First-principles data

GdCd<sub>7</sub>Zn<sub>8</sub>SbTe<sub>7</sub>Se<sub>8</sub> in #160 | r²SCAN+rVV10 | density 5.65 g/cm³ | energy above competing phases 77 meV/atom | cohesive energy 2.82 eV/atom
Y3SbO6 in Ibca | hybrid DFT (HSE06) | calculated least direct gap 3.22 eV | calculated band gap with spin-orbit coupling 3.14 eV | density 5.34 g/cm³ | energy above competing phases 165 meV/atom
LiBaMgAlGeN4 in I-4 | DFT (r2SCAN) | density 4.66 g/cm³ | energy above competing phases 4 meV/atom | cohesive energy 4.49 eV/atom
Ti<sub>8</sub>Ta<sub>3</sub>C<sub>11</sub> in #139 | DFT (r2SCAN) | net moment 0.0 μB/atom
CdF<sub>2</sub> in #136 | hybrid DFT (HSE06) | volume 16 Å³/atom; vs lab value: CdF2 (Fm-3m): volume 13.03 Å³/atom (diffraction)
W<sub>4</sub>ReAlSi<sub>4</sub> in #129 | DFT (r2SCAN) | density 12.56 g/cm³ | energy above competing phases 40 meV/atom | cohesive energy 6.43 eV/atom | states at Fermi level 0.26 per eV per atom
Mg<sub>3</sub>HgB<sub>6</sub>O<sub>13</sub> in #8 | DFT (r2SCAN) | net moment 0.0 μB/atom
Pb<sub>3</sub>In<sub>2</sub>Te<sub>3</sub>I<sub>2</sub> in #63 | DFT (r2SCAN) | bulk modulus 16 GPa